First-principles data

formula, space group, case, experiment, theory, remark, result
rhombohedral In₂Al₂AsSb₃, R3m, -, -, r²SCAN, without LO-TO splitting, maximum zone-center phonon frequency (no LO-TO splitting) 351 cm^-1
tetragonal MgRh₂NiC (magnesium rhodium nickel carbide), P4/mmm, -, -, WC, -, density of electronic states g(E) within roughly 0.2 eV on either side of the Fermi level 0.286 states/eV per atom
AlB3P4, Cm, +1.6% biaxial strain in the (010) plane, -, M06-SX, -, calculated E_gap 1.02 eV
cubic Mo-V-W compound MoVW₂, F-43m, -, -, PET-OMAD-S (machine-learned potential), -, volume 14.9 Å³/atom
cubic Sc-Zn-Al compound ScZn₄Al, F-43m, -, -, OFR2, -, volume 15.6 Å³/atom
rhombohedral RbSnP (rubidium tin phosphide), R3m, -, -, PET-MAD-S 1.6 (machine-learned potential), -, minimum optical phonon frequency ω_min at the Γ point (imaginary modes negative) 77.73 cm^-1; orientation-averaged phonon thermal conductivity at 300 K 4.963 W/m·K; phonon thermal conductivity perpendicular to the c-axis at 300 K 6.040 W/m·K; c-axis lattice thermal conductivity at 300 K 2.807 W/m·K; directionally averaged lattice thermal conductivity at 300 K without isotope scattering 5.256 W/m·K
1T-platinum disulfide, -, ε_biax = -1.5% in the (10-10) plane, unstrained PtS2 (P-3m1): volume = 18.26 Å³/atom (diffraction), SCAN+rVV10, -, volume 18.5 Å³/atom
Sc3GaO, P63/mmc, -, -, r²SCAN, -, phonon-limited in-plane resistivity ρ_ab at 300 K 240.3 μΩ-cm; phonon contribution to the c-axis resistivity at 300 K 60.29 μΩ-cm; λ_e-ph 0.471; electronic mean free path at T = 300 K 1.764 nm
tetragonal Nb-Cu compound Nb₅Cu, P4/mmm, -, -, r²SCAN, -, cell length a 3.330 angstrom; lattice constant c 9.176 angstrom; mass density 8.618 g/cm3; average nearest-neighbor distance 2.789 angstrom
SnGe4, R3m, +1.6% uniaxial strain along [0001], -, GGA-PBEsol, without LO-TO splitting, maximum zone-center phonon frequency (no LO-TO splitting) 267 cm^-1
hexagonal Hf₂Ta₃NbN₆ (hafnium tantalum niobium nitride), P-6m2, -, -, HSE, -, density of electronic states g(E) within roughly 0.4 eV on either side of the Fermi level 0.211 states/eV per atom
orthorhombic MgPb₄Se₃S₂, Immm, -, -, PET-MAD-S 1.6 (machine-learned potential), doubtful: the cell and its end members may not have kept one structure, ΔH_mix relative to MgPb₄S₅ (Immm) and MgPb₄Se₅ (Immm) 8.310 meV/atom
tetragonal LaPt₂Ge₂ (lanthanum platinum germanide), I4/mmm, in the LaFe₂Ge₂ lattice, -, HSE12, -, minimum optical phonon frequency ω_min at the Γ point (imaginary modes negative) 54.37 cm^-1
cubic La-Cu-Sn compound LaCuSn, F-43m, -, -, PET-OMAD-S (machine-learned potential), -, longitudinal acoustic velocity (polycrystalline average) 3.781 km/s; S-wave velocity of the polycrystalline material 1.827 km/s; elastic Debye temperature θ_D 210.4 K
trigonal SrTa₂S₆ (strontium tantalum sulfide), P-31m, -, -, HSE, -, directionally averaged hole effective mass (harmonic mean) 0.652 m_e
trigonal Sr-Gd-Zn-Ga compound SrGdZn₂Ga₂, P-3m1, -, -, PET-OMat-S (machine-learned potential), without LO-TO splitting, maximum zone-center phonon frequency (no LO-TO splitting) 188 cm^-1
tetragonal Zr-V-Mo compound ZrV₄Mo₃, P4/mmm, -, -, SCAN, -, volume 15.0 Å³/atom
monoclinic Ca₆Se₃Te₂S, C2/m, -, -, GGA-PBEsol, -, volume 26.7 Å³/atom
gamma-gallium selenide, -, [1-100] axis strained uniaxially by +1%, -, rVV10, -, strain energy 0.604 meV/atom; uniaxial normal stress (compression negative) 0.755 GPa
tetragonal Pd-Pt-Ag-Ga compound PdPtAgGa, I4/mmm, ε_biax = -1% in the (001) plane, -, GGA-PBEsol, without LO-TO splitting, maximum zone-center phonon frequency (no LO-TO splitting) 232 cm^-1
monoclinic Ta-Ga compound TaGa, P2₁/m, -, -, LDA, -, density of electronic states g(E) within roughly 0.4 eV on either side of the Fermi level 0.261 states/eV per atom
Cs2RbRhCl6, Fm-3m, -, -, GGA-PBEsol, -, calculated min. direct gap 1.738 eV
tetragonal ZnGa₂SnN₄ (zinc gallium tin nitride), I-42m, -, -, PET-OMat-S (machine-learned potential), -, volume 12.8 Å³/atom
orthorhombic Pd₃S (palladium sulfide), Cmcm, -, -, GGA-PBEsol, -, density of electronic states g(E) within roughly 0.2 eV on either side of the Fermi level 0.385 states/eV per atom
tetragonal Cs₄RbCuO₂S, P4/mmm, -, -, r2SCAN+D4, doubtful: it includes the strain energy of another functional's geometry, ΔH_f -1.17 eV/atom
monoclinic LuWO₄ (lutetium tungsten oxide), P2/c, ε_biax = +0.8% in the (010) plane, -, r2SCAN+D3(BJ), -, volume 11.7 Å³/atom
hawleyite (cadmium sulfide), -, -, "CdS (F-43m): highest zone-centre phonon = 246 cm⁻¹ (film, 4.1 nm, 100 K, in situ resonant Raman)", GGA-PBEsol, without LO-TO splitting, maximum zone-center phonon frequency (no LO-TO splitting) 233 cm^-1
cubic Sc-Ni-Cu-Zn compound ScNiCuZn, F-43m, -, -, GGA-PBEsol, -, room-temperature resistivity 22.3 μΩ-cm
tetragonal ordered Mg₀.₈Zn₀.₂O, I4/mmm, pressure: 6 GPa, -, GGA-PBEsol, -, minimum optical phonon frequency ω_min at the Γ point (imaginary modes negative) 135.9 cm^-1; orientation-averaged phonon thermal conductivity at 300 K 26.91 W/m·K; phonon thermal conductivity perpendicular to the c-axis at 300 K 30.26 W/m·K; directionally averaged lattice thermal conductivity at 300 K without isotope scattering 28.53 W/m·K
tetragonal Ta-Ru-Ag compound TaRu₂Ag, I-4m2, -, -, r²SCAN, -, "density of electronic states g(E) within roughly 0.2 eV on either side of the Fermi level 1.132 states/eV per atom; mean Fermi speed 2.425 10⁵ m/s; intraband plasma frequency ω_p (isotropic average) 3.982 eV; basal-plane Drude plasma energy ħω_p 4.135 eV; bare c-axis plasma frequency ω_p,c 3.658 eV; direction-averaged ρλ 10.38 10⁻¹⁶ Ω m²"
tetragonal Mg-Ru-Al compound MgRu₂Al₃, P4/mmm, -, -, HSE, -, calculated E_gap 0.00 eV
hexagonal RbLiSe (rubidium lithium selenide), P-6m2, -, -, AM05, -, volume 28.4 Å³/atom